In the lab, unstrained Ga2O3 (C2/m) shows a volume of 10.44 Å³/atom (273 K, diffraction). When beta-Ga2O3 (space group C2/m) (+1% biaxial strain in the (100) plane) is calculated with PET-OMAD-S (machine-learned potential), the average volume per atom is 11 A^3/atom.

When SiGe (space group Cm) (at 1.5 GPa) is calculated with DFT (PBEsol), the lowest optical phonon frequency at Γ (imaginary shown as negative) is 83.83 cm^-1.

We ran DFT (r2SCAN) on WC-type WN and found that its lowest optical phonon frequency at Γ (imaginary shown as negative) is 473.2 cm^-1.

We ran DFT (PBEsol) on an ultrathin sheet of Mo1 Se4 W1 (+1.6% uniaxial strain along a shortest lattice vector) and found that its length of lattice vector a is 3.324 Å, its b-axis length is 5.648 Å, its mean NN distance is 2.517 Å, its thickness between the outermost atoms is 3.324 Å, its minimum distance from W to its nearest neighbors is 2.515 Å and its maximum first-shell W–neighbour separation r_max is 2.531 Å.

We ran SevenNet-l3i5 (machine-learned potential) on Co1 Cu1 Ga1 Sb1 (space group #26) (-2% biaxial strain in the (001) plane) and found that its average volume per atom is 16 A^3/atom.

When wurtzite AlP (space group P63mc) (-3.6% biaxial strain in the (11-20) plane, other dimensions held) is calculated with MACE-MPA-0+D3(BJ) (machine-learned potential), the E(ε) − E(0) is 39.54 meV/atom and the avg. in-plane stress (+ = tension) is -9.233 GPa.

We ran DFT (PBEsol) on Al1 Ga1 N4 Sc2 (space group #160) (at 3 GPa) and found that its computed band-gap energy is 0.7 eV.

When C1 Hf2 N2 Zr2 (space group #160) (+0.75% biaxial strain in the (0001) plane) is calculated with DFT (PBEsol), the average volume per atom is 14 A^3/atom.

We ran MACE-MPA-0 (machine-learned potential) on Nb1 Ta2 W3 (space group #35) (remark: without LO-TO splitting) and found that its highest Γ-point phonon frequency is 189 cm^-1.

In the lab, Sn3N4 (Fd-3m) shows a band gap of 1.55 eV (γ, spinel). When spinel Sn3N4 is calculated with PBE0@PBE, the computed Eg (direct) is 2.206 eV.

When Cs1 P2 Ti2 (space group #139) is calculated with MACE-MPA-0 (machine-learned potential), the lowest optical phonon frequency at Γ (imaginary shown as negative) is 67.13 cm^-1.

We ran DFT (LDA) on Al2 As2 In1 Sb1 (space group #44) (-3% uniaxial strain along [001], other dimensions held) and found that its computed band-gap energy is 0.5 eV.

When F1 O2 Rb1 S1 (space group #11) is calculated with DFT (PBEsol), the minimum distance from S to its nearest neighbors is 1.477 Å and the maximum first-shell S–neighbour separation r_max is 1.477 Å.

When Al3BN4 (space group Pm) is calculated with DFT (PBE), the length of lattice vector a is 4.808 Å, the b-axis length is 3.007 Å, the c is 5.223 Å, the calculated density is 3.250 g/cm3, the mean NN distance is 1.741 Å and the angle β between the conventional lattice vectors a and c is 90.38 deg.

We ran PET-MAD-S 1.6 (machine-learned potential) on Bi1 Ge2 Sb1 Te5 (space group #1) (P1 order with 67% unlike pairs) and found that its Hill-averaged shear modulus GH is 15.69 GPa, its modulus of elasticity (Hill average) is 38.83 GPa, its ω_max(Γ) of the simulation cell is 174.0 cm^-1, its ν_VRH is 0.238, its vL (polycrystal) is 2.700 km s⁻¹ and its vt (polycrystal) is 1.583 km s⁻¹.

We ran HSE06@PBE on an ultrathin sheet of Bi2 Te3 (+1% biaxial strain in its plane) and found that its E_vac − E_CBM is 4.5 eV.

When BaSrZr2O6 (space group P4/mmm) is calculated with rigid-ion Morse (force field), the bulk modulus B0 is 181 GPa.

We ran DFT (PBE) on an ultrathin sheet of In1 Te1 (+1% biaxial strain in its plane) and found that its electron band mass is 0.14 m_e.

When LiIrAl2 (space group Fm-3m) (on the lattice of LiIrGa2) is calculated with MACE-MPA-0 (machine-learned potential) (remark: without LO-TO splitting), the highest Γ-point phonon frequency is 424 cm^-1.

We ran MACE-MPA-0 (machine-learned potential) on Co1 Pt3 Si8 (space group #65) (+3% uniaxial strain along [001]) and found that its average volume per atom is 16 A^3/atom.

We ran DFT (PBEsol) on GeTi2O6 (space group C2) and found that its calculated density is 2.923 g/cm3, its mean NN distance is 1.780 Å, its length of lattice vector a is 9.101 Å, its b-axis length is 5.627 Å, its c is 5.880 Å and its angle β between the conventional lattice vectors a and c is 94.10 deg.

We ran RPBE on Y3Sc2InN6 (space group Cm) (+4.5% shear strain between [100] and [010]) (remark: doubtful) and found that its electron band mass is 0.34 m_e.

When Mg4 S1 Se1 Te2 (space group #111) (-0.5% biaxial strain in the (001) plane) is calculated with DFT (PBEsol) (remark: without LO-TO splitting), the highest Γ-point phonon frequency is 306 cm^-1.

When Ca2 O1 (space group #166) is calculated with PBE+D3(BJ), the average volume per atom is 21 A^3/atom.

When Sr2GeReO6 (space group P-3m1) is calculated with BLYP (remark: not the ground state), the net spin moment is 0.3 μB per atom.

We ran revPBE on an ultrathin sheet of Al2 S1 Se1 (+3% biaxial strain in its plane) and found that its electron band mass is 0.47 m_e.

When hcp Al is calculated with rSCAN, the average DOS within approximately ±0.2 eV of the Fermi level is 0.384 states/eV per atom and the average electron speed at the Fermi level is 15.34 10⁵ m/s.

Measurements on Pb0.5Sr0.5TiO3 (alloy) find an optical gap of 3.55 eV (film). We ran DFT (r2SCAN) on O6 Pb1 Sr1 Ti2 (space group #25) (+2.4% biaxial strain in the (100) plane) and found that its computed band-gap energy is 2.4 eV.

When Ag1 F3 Li2 (space group #164) is calculated with HSE06@PBE, the computed Eg (direct) is 4.099 eV.

We ran MACE-MPA-0 (machine-learned potential) on Li1 O6 Os1 Sn2 (space group #225) and found that its average volume per atom is 13 A^3/atom.

When cubic perovskite AlBiO3 (at 5 GPa) is calculated with DFT (PBE) (remark: doubtful), the directionally averaged hole effective mass (harmonic mean) is 1.270 m_e.

We ran hybrid DFT (HSE06) on Al1 Ga1 In2 O6 (space group #187) (+2% biaxial strain in the (0001) plane) and found that its computed band-gap energy is 3.0 eV.